Calculated properties

orthorhombic Ba3Sr3Zn2 in #71 by DFT (r2SCAN) => volume 45.3 Å³/atom
Ga3AlN4 in R3m, +1.6% uniaxial strain along [11-20] by HSEsol+SOC => volume 11.0 Å³/atom
hexagonal LuNiGa in #187 by DFT (r2SCAN) => volume 17.3 Å³/atom
trigonal CaBiAsO6 in #149 by DFT (PBEsol) => volume 13.1 Å³/atom
orthorhombic LuAP (LuAlO3) in #26 by r²SCAN+rVV10 => volume 10.6 Å³/atom
monoclinic Cs2SrPb2Se4 in #12 by DFT (PBEsol) => volume 35.3 Å³/atom
hexagonal LaAu2Zn3 in #191 by DFT (r2SCAN) => volume 19.2 Å³/atom
MgLaAl2 in P4/mmm by hybrid DFT (HSE06) => volume 23.6 Å³/atom
orthorhombic Sr3BrCl5 in #38 by DFT (PBEsol) => volume 26.2 Å³/atom
trigonal CuAl3 in #164 by PET-OMat-S (machine-learned potential) => volume 15.0 Å³/atom
PdNi2ZnCd2 in I4mm by DFT (PBEsol) => volume 14.2 Å³/atom
cubic CaLa2O4 in #227 by DFT (PBEsol) => volume 18.2 Å³/atom
L12 Ni3Sn in #221, +3% biaxial strain parallel to (001) by revTPSS => volume 12.7 Å³/atom [measured: unstrained Ni3Sn (Pm-3m): volume 13.03 Å³/atom (diffraction)]
KGeO6I in P312, +1.2% uniaxial strain along [1-100] by DFT (PBEsol) => volume 14.9 Å³/atom
Lu2S2Te in Immm by DFT (r2SCAN) => volume 28.2 Å³/atom
monoclinic RbVOBr2Cl2 in #5 by SOGGA => volume 27.1 Å³/atom
Hf2ZrTi3N6 in C2/m, at 12 GPa by DFT (PBEsol) => volume 10.0 Å³/atom
trigonal NaLi2AcP2 in #164, -4.5% biaxial strain parallel to (0001) by MACE-MPA-0 (machine-learned potential) => volume 19.7 Å³/atom
Au2In in Cmcm by DFT (r2SCAN) (remark: doubtful: it relaxed to a cell whose proportions differ from the given one's by over 8%) => volume 20.6 Å³/atom
triclinic Sc3CuO6 in #2, +1.5% biaxial strain parallel to (010) by DFT (r2SCAN) => volume 11.0 Å³/atom
cubic Mo6AlSn in #200 by hybrid DFT (HSE06) => volume 15.7 Å³/atom
Rh5Pt in P4/mmm by MS-PBEl => volume 13.9 Å³/atom
cubic Cs2RbScF6 in #225 by DFT (r2SCAN) => volume 20.6 Å³/atom
K4GaBr5 in I4, +2% biaxial strain in the (001) plane by DFT (r2SCAN) => volume 36.5 Å³/atom
MgInBr2Cl in P4/mmm, +2% uniaxial strain along [110] by LAK => volume 28.8 Å³/atom
monoclinic Ca3In6Bi2Sb in #12 by SOGGA => volume 26.2 Å³/atom
hexagonal MgAu2Al in #194 by HISS+SOC => volume 17.7 Å³/atom
rhombohedral HgZn3SeTe3 in #160, under 3 GPa by DFT (r2SCAN) => volume 27.2 Å³/atom
ScLiTe2 in R3m by DFT (PBEsol) => volume 27.7 Å³/atom
rhombohedral RbTlPb2Cl6 in #146 by DFT (LDA) => volume 30.8 Å³/atom
orthorhombic ScAuC2 in #38 by WC => volume 13.5 Å³/atom
chalcostibite CuSbS2 in Pnma, +2.4% uniaxial strain along [100] by r²SCAN+D3(BJ) => volume 20.7 Å³/atom [measured: unstrained CuSbS2 (Pnma): volume 20.70 Å³/atom (diffraction)]